TlSe-type TlInSe2 | SCAN | enthalpy of formation: -0.6 eV per atom
AuI (P42/ncm) | optB86b-vdW | enthalpy of formation: 0.0 eV per atom [measured: formation enthalpy 0 eV/atom (powder, 298.15 K, evaluated thermochemical table)]
orthorhombic GeS (Pnma) | BLYP (remark: it relaxed far from the starting structure) | enthalpy of formation: -0.3 eV per atom [measured: formation enthalpy -69 kJ/mol (298 K)]
Bi4Si3O12 (I-43d) | HSE06, corrected for spin-orbit coupling | enthalpy of formation: -1.9 eV per atom
Magnéli phase V5O9 | r2SCAN+D3 | enthalpy of formation: -2.7 eV per atom [measured: formation enthalpy -2.5025 eV/atom (298 K)]
tolbachite (CuCl2) | rVV10 | enthalpy of formation: -0.7 eV per atom [measured: formation enthalpy -220.1 kJ/mol (298 K)]
hexagonal La2O2S | HSEsol | enthalpy of formation: -3.4 eV per atom [measured: formation enthalpy -1724 kJ/mol, or -3.573 eV/atom (powder, average of compiled experimental values)]
A15 Nb3Ge | PBE0 | enthalpy of formation: -0.4 eV per atom
ScNi (Pm-3m) | DFT-r2SCAN | enthalpy of formation: -0.5 eV per atom [measured: formation enthalpy -89.3 kJ/mol, or -0.463 eV per atom (give or take 0.024, by direct synthesis calorimetry)]
rock-salt RbF (Fm-3m) | vdW-DF3-opt2 | enthalpy of formation: -2.8 eV per atom [measured: formation enthalpy -549 kJ/mol (298 K)]
t-Na3PS4 | RPBE | enthalpy of formation: -0.8 eV per atom
Bi2O2Se (I4/mmm) | HSE06+D3 | enthalpy of formation: -1.0 eV per atom [measured: formation enthalpy -438 kJ/mol (give or take 0.035, at 298 K, from decomposition pressures)]
CaB3O3(OH)5·4H2O (P21/c) | DFT-PBE | enthalpy of formation: -1.6 eV per atom
NiPS3 (C2/m) | LAK | enthalpy of formation: -0.5 eV per atom
In4(P2S6)3 (P21/c) | revPBE+D3 | enthalpy of formation: -0.4 eV per atom
Zn2MoO4(SeO3) (P21) | PBE0 | enthalpy of formation: -1.5 eV per atom
LuNiSi3 (Cmmm) | BLYP | enthalpy of formation: -0.5 eV per atom
YGa2 (P6/mmm) | PET-MAD (a learned potential that was trained on r2SCAN), at its own relaxed structure and not DFT's | enthalpy of formation: -0.8 eV per atom [measured: formation enthalpy -204 kJ/mol, or -0.706 eV per atom (give or take 0.024, by direct synthesis calorimetry)]
iodargyrite (AgI) | r2SCANh | enthalpy of formation: -0.4 eV per atom [measured: formation enthalpy -62 kJ/mol (hexagonal, 298 K)]
Sc5Sn3 (P6_3/mcm) | r2SCAN+D4 | enthalpy of formation: -0.8 eV per atom
Ag2GeS3 (Cmc21) | SCAN | enthalpy of formation: -0.3 eV per atom [measured: formation enthalpy -198 kJ/mol, or -0.342 eV/atom (298 K, EMF)]
alpha-MoO3 | HSEsol | enthalpy of formation: -1.9 eV per atom [measured: formation enthalpy -754.3 kJ/mol, or -1.954 eV/atom]
GdPt (Pnma) | PET-OMATPES (a learned potential that was trained on r2SCAN), at its own relaxed structure and not DFT's | enthalpy of formation: -1.3 eV per atom [measured: formation enthalpy -218.6 kJ/mol (powder, direct synthesis calorimetry)]
cubic BaZrO3 (Pm-3m) | BEEF-vdW, with its ensemble's spread | enthalpy of formation: -3.3 eV per atom [measured: formation enthalpy -1780 kJ/mol (298 K, Barin's thermochemical tables)]
alpha-YAl3 | DFT-r2SCAN | enthalpy of formation: -0.5 eV per atom [measured: formation enthalpy -185.6 kJ/mol (Calvet calorimetry)]
half-Heusler TiCoSn | HSE06, corrected for spin-orbit coupling | enthalpy of formation: -0.2 eV per atom
Os2Si3 (Pbcn) | PET-OMat (a learned potential that was trained on PBE), at its own relaxed structure and not DFT's | enthalpy of formation: -0.4 eV per atom [measured: formation enthalpy -49.5 kcal/mol (298 K)]
monoclinic CdSiO3 | BEEF-vdW, with its ensemble's spread | enthalpy of formation: -2.1 eV per atom [measured: formation enthalpy -1189 kJ/mol (monoclinic, 298 K)]
PbTaSe2 (P-6m2) | r2SCAN, corrected for spin-orbit coupling | enthalpy of formation: -0.8 eV per atom
MgZn2-type ScFe2 | BLYP | enthalpy of formation: -0.3 eV per atom
BeI2 (I4_1/acd) | PET-OMat (a learned potential that was trained on PBE), at its own relaxed structure and not DFT's | enthalpy of formation: -0.6 eV per atom [measured: BeI2 (phase not stated): formation enthalpy -189 kJ/mol (298 K)]
zinc-blende CdSe (F-43m) | AM05 | enthalpy of formation: -0.6 eV per atom [measured: CdSe (α (hexagonal), P63mc): formation enthalpy -136 kJ/mol, or -0.705 eV/atom (298 K)]